{"formula": "sodium hexafluorotitanate", "sg": "P321", "xc": "HSE", "calculated minimum vertical gap between the valence and conduction bands [eV]": 7.25}
{"formula": "half-Heusler ScPtSb", "sg": "F-43m", "xc": "HSE06+D3", "calculated minimum vertical gap between the valence and conduction bands [eV]": 1.79, "ρ [g/cm³]": 9.90, "energy relative to competing phases [meV per atom]": -273}
{"formula": "potassium plumbate", "sg": "Cmc2₁", "xc": "HSE", "calculated minimum vertical gap between the valence and conduction bands [eV]": 2.78, "calculated SOC-corrected band gap [eV]": 2.78, "ρ [g/cm³]": 4.94, "energy relative to competing phases [meV per atom]": -31}
{"formula": "Ba₂BiBr", "sg": "R-3m", "xc": "HSE", "calculated minimum vertical gap between the valence and conduction bands [eV]": 1.45}
{"formula": "yttrium oxyiodide", "sg": "C2/m", "xc": "HSE", "calculated minimum vertical gap between the valence and conduction bands [eV]": 4.41}
{"formula": "potassium hexafluorogallate", "sg": "Fm-3m", "xc": "HSE", "calculated minimum vertical gap between the valence and conduction bands [eV]": 8.30}
{"formula": "sodium hexafluorotantalate", "sg": "Fm-3m", "xc": "r²SCAN", "calculated minimum vertical gap between the valence and conduction bands [eV]": 7.15}
{"formula": "NaZnSb", "sg": "P4/nmm", "xc": "HSE", "calculated minimum vertical gap between the valence and conduction bands [eV]": 0.07}
{"formula": "α-lithium gallate", "experimental value": "LiGaO2 (Pna21): band gap 5.2 eV; LiGaO2 (orthorhombic, point group mm2, Pna21): density 4.187 g/cm³ (single crystal)", "xc": "HSE", "calculated minimum vertical gap between the valence and conduction bands [eV]": 6.15, "ρ [g/cm³]": 5.13, "energy relative to competing phases [meV per atom]": 62}
{"formula": "cesium zirconate", "sg": "Cmcm", "experimental value": "density 5.2 g/cm³ (orthorhombic, theoretical (X-ray) density)", "xc": "HSE", "calculated minimum vertical gap between the valence and conduction bands [eV]": 5.41, "calculated SOC-corrected band gap [eV]": 5.40, "ρ [g/cm³]": 5.13, "energy relative to competing phases [meV per atom]": -57}
{"formula": "KInSe₂", "sg": "R-3m", "experimental value": "KInSe2 (C2/c): optical gap 2.71 eV (at an unstated temperature, from a Tauc plot of absorption, on a film)", "xc": "HSE", "calculated minimum vertical gap between the valence and conduction bands [eV]": 2.16}
{"formula": "double perovskite Ba₂YBiO₆", "xc": "HSE", "calculated minimum vertical gap between the valence and conduction bands [eV]": 3.86}
{"formula": "Ba₂BiScO₆", "sg": "Fm-3m", "xc": "HSE", "calculated minimum vertical gap between the valence and conduction bands [eV]": 3.49}
{"formula": "K4ZnP2", "sg": "R-3m", "xc": "HSE", "calculated minimum vertical gap between the valence and conduction bands [eV]": 1.76}
{"formula": "K₄BeSb₂", "sg": "R-3m", "xc": "HSE", "calculated minimum vertical gap between the valence and conduction bands [eV]": 1.69}
{"formula": "scheelite-type CaMoO4", "sg": "I41/a", "experimental value": "band gap 3.79 eV (tetragonal scheelite, powder, UV-vis diffuse reflectance)", "xc": "HSE", "calculated minimum vertical gap between the valence and conduction bands [eV]": 4.88}
{"formula": "cubic zinc hexafluorozirconate", "xc": "r²SCAN", "calculated minimum vertical gap between the valence and conduction bands [eV]": 6.80}